PET-OMat-S+D3(BJ) (machine-learned potential) predicts that La2Se3 in R-3m, no. 166 has a Voigt–Reuss–Hill shear modulus of 13.16 GPa, a VRH-averaged elastic modulus E of 34.66 GPa, a stiffness matrix element C11 of 66.81 GPa, a stiffness matrix element C12 of 25.64 GPa, a stiffness matrix element C13 of 21.71 GPa and a stiffness matrix element C33 of 32.56 GPa.
GGA-PBE predicts that TiHfCN in P4/mmm, no. 123 (under biaxial strain of +0.75% in the (001) plane) has a relative change in the (001) interplanar spacing of -0.298 %.
GGA-PBE gives ScCuS2 in P3m1, no. 156 (-2.4% uniaxial strain parallel to [0001]) a calculated lowest direct bandgap of 1.498 eV. In experiments on unstrained ScCuS2 (P3m1), the smallest direct gap is 2.3 eV (optical absorption).
rigid-ion Morse (force field) gives MgZn3O4 in Amm2, no. 38 (under biaxial strain of -1.2% in the (010) plane) a volume per atom of 12 Å^3/atom.
MACE-MPA-0 (machine-learned potential) predicts that Pd4SiGe in P-6m2, no. 187 has a volume per atom of 15 Å^3/atom.
GGA-PBEsol gives Au2Ag in P63/mmc, no. 194 a volume per atom of 17 Å^3/atom.
GGA-PBEsol gives YCrGe3 in P63/mmc, no. 194 (without spin polarization) a near-Fermi-level density of states (DOS, window half-width ≈ 0.2 eV) of 0.686 states/eV per atom and a total energy with respect to the ferromagnetically initialized calculation of 128.4 meV per Cr atom.
DFT-LDA predicts that Bi2Sb4Se2Te7 in C2/m (+1.6% uniaxial strain along [010]) has an elastic strain energy of 1.330 meV atom⁻¹ and a uniaxial stress (tension positive) of 0.866 GPa.
PET-MAD-S 1.6 (machine-learned potential) predicts that MgAg2 in Fd-3m, no. 227 has a polycrystalline longitudinal sound velocity of 3.896 km s⁻¹, a transverse acoustic velocity vT in polycrystalline form of 1.863 km s⁻¹ and an elastic-constant Debye temperature TD of 232.1 K.
GGA-PBE gives CuSiSb2 in P4/mmm, no. 123 (4 GPa) a volume per atom of 20 Å^3/atom.
GGA-PBE gives HfZr3O8 in P-4m2, no. 115 (-2.4% uniaxial strain parallel to [001]) an elastic strain energy of 5.866 meV atom⁻¹ and a uniaxial stress (tension positive) of -6.968 GPa.
WC predicts that Ni2AsBr in P-6m2, no. 187 (5 GPa) has a near-Fermi-level density of states (DOS, window half-width ≈ 0.2 eV) of 0.547 states/eV per atom and an average band velocity magnitude at EF of 3.922 10⁵ m/s.